First-principles data

rhombohedral Al4C5Si2 (space group R-3m, rhombohedral) (spin polarization neglected) was studied in r2SCAN, where its cell volume per atom equals 11 Å^3/atom. triclinic Pb2Fe4O8·H2O (space group P1, triclinic) was studied in r2SCAN+rVV10, where its cell volume per atom equals 13 Å^3/atom. orthorhombic ordered Cs0.5Rb0.5SrBr3 (space group Immm, orthorhombic) was studied in r2SCAN, where its cell volume per atom equals 40 Å^3/atom. Within r2SCAN+U, monoclinic F6MoNa (space group C2/m, monoclinic) is found to have a cell volume per atom of 17 Å^3/atom. When F6MoNa (Fm-3m) is measured, the volume is 17.19 Å³/atom (diffraction). Within r2SCAN, monoclinic Br2Na (space group C2/m, monoclinic) is found to have a cell volume per atom of 30 Å^3/atom. Within r2SCAN, tetragonal C2NV4 (space group P4122, tetragonal) is found to have a cell volume per atom of 10 Å^3/atom. rhombohedral MgNi3O6 (space group R3, rhombohedral) was studied in r2SCAN+U, where its cell volume per atom equals 9 Å^3/atom. rhombohedral Ag2Cl8Mn3 (space group R-3m, rhombohedral) was studied in r2SCAN+U, where its cell volume per atom equals 24 Å^3/atom. Within r2SCAN+rVV10, rhombohedral HfNNaO (space group R3m, rhombohedral) is found to have a cell volume per atom of 12 Å^3/atom. Within PBE, quartz-type germanium dioxide is found to have a cell volume per atom of 14 Å^3/atom. In experiments on it, the volume is 13.54 Å³/atom (298 K, diffraction). Within r2SCAN+rVV10, RbAuBr2 (space group I-42m) is found to have a cell volume per atom of 33 Å^3/atom. LiLa2H4 (space group I4/mmm) was studied in r2SCAN, where its cell volume per atom equals 13 Å^3/atom. LaMn2PdO6 (space group Immm) was studied in r2SCAN, where its cell volume per atom equals 11 Å^3/atom. triclinic AgBrI8 (space group P1, triclinic) was studied in r2SCAN+rVV10, where its cell volume per atom equals 38 Å^3/atom. Within r2SCAN, trigonal C2NYZr5 (space group P3m1, trigonal) is found to have a cell volume per atom of 18 Å^3/atom. ThTi2N4 (space group Pbcm) was studied in r2SCAN, where its cell volume per atom equals 12 Å^3/atom.